First-principles data

[r2SCAN+D3(BJ)] GaAl₂In₂BAs₆ (Cm): volume = 22.5 Å³ per atom
[r2SCAN+rVV10] Sn2Ge2STeSe2 (Pm): volume = 26.1 Å³ per atom
[PET-MAD-S 1.6 (machine-learned potential)] B2 nickel monoaluminide (Pm3̄m), +1% [110] uniaxial strain: volume = 11.8 Å³ per atom; vs experiment: unstrained NiAl (Pm-3m): volume 11.96 Å³/atom (diffraction)
[optB86b-vdW] Mo₂Si (P6̄2m): volume = 14.6 Å³ per atom